formula, space group, system, functional, remark, result, observed
L12 ZnPt3, No. 221, -, PBEsol, -, "DOS near EF (about ±0.2 eV) 0.847 states/eV per atom; average electron speed at the Fermi level 4.493 10⁵ m/s; polarization-averaged intraband plasma energy 6.459 eV; product of resistivity and electron mean free path, averaged over directions 6.774 10⁻¹⁶ Ω m²", -
hawleyite (CdS), -, under an applied pressure of 1 GPa, PBE0, -, calculated energy band gap 2.92 eV, "CdS (sphalerite, F-43m) at ambient pressure: band gap 2.42 eV (298 K)"
alpha-Sn, -, -, PBEsol, -, DOS near EF (about ±0.4 eV) 0.089 states/eV per atom; shear modulus (VRH average) 21.54 GPa; Young's modulus E in the Hill approximation 55.12 GPa; C11 62.01 GPa; C12 31.37 GPa; C44 27.07 GPa, "C11 69 GPa (inelastic neutron scattering), C12 29.3 GPa (inelastic neutron scattering), C44 36.2 GPa (gray tin); Sn (I41/amd): Young's modulus 45 GPa (293 K); Sn (body-centred tetragonal, I41/amd): shear modulus 19 GPa"
tetragonal AlCuPt2, No. 123, -, PBEsol, without LO-TO splitting, maximum zone-center phonon frequency (no LO-TO splitting) 264 1/cm, -
tetragonal ordered Sc0.5Al0.5N, No. 129, -, r2SCAN, -, lattice parameter a 3.081 Å; c-axis length 8.440 Å; mass per unit volume 4.143 g/cm³; average nearest-neighbor distance 2.007 Å; shortest Sc nearest-neighbour distance 2.130 Å; maximum first-shell Sc–neighbour separation r_max 2.335 Å, -
tetragonal Ti2ZrNbN4, No. 123, -, PBEsol, -, lowest zone-centre optic mode frequency (negative when imaginary) 129.6 1/cm, -
trigonal ordered Sc0.5Ga0.5N, No. 156, +3% biaxial strain parallel to (0001), PBE, -, volume per atom 13.5 Å3/atom, -
trigonal ordered In0.5Al0.5P, No. 156, +0.8% biaxial strain parallel to (0001), PBEsol, -, vL (polycrystal) 5.747 km/s; transverse acoustic velocity vT in polycrystalline form 3.173 km/s; elastic Debye temperature θD 369.8 K, -